Computed values

We ran r2SCAN+rVV10 on Sr₂CdP₂ [Cmc2₁] and found that its mass density is 4.35 g/cm³, its energy relative to the most stable decomposition products is -66 meV per atom and its cohesive energy per atom is 3.56 eV per atom.
When Ca₄ZnO₅ [R3̄m] is calculated with PBEsol ΔSCF, scaled to measurement, the estimated energy of the first Ce³⁺ 4f–5d absorption band is 2.38 eV.